Hf3WC4 (Pm-3m) by PBEsol (remark: without LO-TO splitting) → highest optical phonon frequency at Γ 600 cm⁻¹
zirconium disulphide (R-3m), in the ZrSe2 lattice by r2SCAN+rVV10 (remark: without LO-TO splitting) → highest optical phonon frequency at Γ 306 cm⁻¹ [experiment: unstrained ZrS2 (1T trigonal, P-3m1): highest zone-centre phonon = 334 cm⁻¹ (300 K, micro-Raman spectroscopy)]
CdZn4Te5 (Imm2) by PBEsol (remark: without LO-TO splitting) → highest optical phonon frequency at Γ 187 cm⁻¹
Al3PAs2 (P3m1) by PBEsol (remark: without LO-TO splitting) → highest optical phonon frequency at Γ 427 cm⁻¹
molybdenum diboride (P63/mmc), in the CrB2 lattice by PET-OMat-S (machine-learned potential) (remark: without LO-TO splitting) → highest optical phonon frequency at Γ 1068 cm⁻¹
LuScAs2O8 (I-4m2), +3% [001]/[100] shear strain by r²SCAN (remark: without LO-TO splitting) → highest optical phonon frequency at Γ 918 cm⁻¹
B2 nickel monoaluminide by LDA (remark: without LO-TO splitting) → highest optical phonon frequency at Γ 310 cm⁻¹
In3Ga2P4Sb (R3m) by PET-OMAD-S (machine-learned potential) (remark: without LO-TO splitting) → highest optical phonon frequency at Γ 348 cm⁻¹
CaAu2Ag2 (I4/mmm) by PET-OMat-S (machine-learned potential) (remark: without LO-TO splitting) → highest optical phonon frequency at Γ 144 cm⁻¹
InGaSb2 (Pmc21) by r²SCAN (remark: without LO-TO splitting) → highest optical phonon frequency at Γ 210 cm⁻¹
CdZn3O4 (P-4m2) by MACE-MPA-0 (machine-learned potential) (remark: without LO-TO splitting) → highest optical phonon frequency at Γ 510 cm⁻¹
barium disulfide (Immm), biaxially strained by +2.4% in the (010) plane by GAM (remark: without LO-TO splitting) → highest optical phonon frequency at Γ 534 cm⁻¹ [experiment: BaS2 (C2/c): highest zone-centre phonon = 474 cm⁻¹ (nanostructure, Raman)]
Hf4RhIn (P4/mmm) by PBEsol (remark: without LO-TO splitting) → highest optical phonon frequency at Γ 168 cm⁻¹
Cu2ZnIn2Se5 (Cm), in the Cu2CdIn2Se5 lattice by PBEsol (remark: without LO-TO splitting) → highest optical phonon frequency at Γ 214 cm⁻¹
Fr2KYCl6 (Fm-3m) by PBEsol (remark: without LO-TO splitting) → highest optical phonon frequency at Γ 284 cm⁻¹
K2Na2HgAs2 (R-3m) by r²SCAN (remark: without LO-TO splitting) → highest optical phonon frequency at Γ 237 cm⁻¹
cubic antiperovskite Ca3GeO (Pm-3m) by MACE-MPA-0 (machine-learned potential) (remark: without LO-TO splitting) → highest optical phonon frequency at Γ 317 cm⁻¹
LaIrH6 (R-3m), +2.4% (11-20) biaxial strain, out-of-plane dimension fixed by r2SCAN+D3(BJ) (remark: without LO-TO splitting) → highest optical phonon frequency at Γ 2144 cm⁻¹
Zn4SSe2Te (Pmm2), +3.6% shear strain between [100] and [010] by r²SCAN (remark: without LO-TO splitting) → highest optical phonon frequency at Γ 288 cm⁻¹
EuSb2O4I (P4/mmm) by r²SCAN (remark: without LO-TO splitting) → highest optical phonon frequency at Γ 472 cm⁻¹
BeZn3Hg2S5Se (Cm) by r²SCAN (remark: without LO-TO splitting) → highest optical phonon frequency at Γ 498 cm⁻¹
Ni5SiAs (P4/mmm), +1% axial strain in the [001] direction by HSE06 (remark: without LO-TO splitting) → highest optical phonon frequency at Γ 324 cm⁻¹
Sc2CuPd (Fm-3m) by r²SCAN (remark: without LO-TO splitting) → highest optical phonon frequency at Γ 243 cm⁻¹
AlSc2In (Cmcm) by HSE06 (remark: without LO-TO splitting) → highest optical phonon frequency at Γ 280 cm⁻¹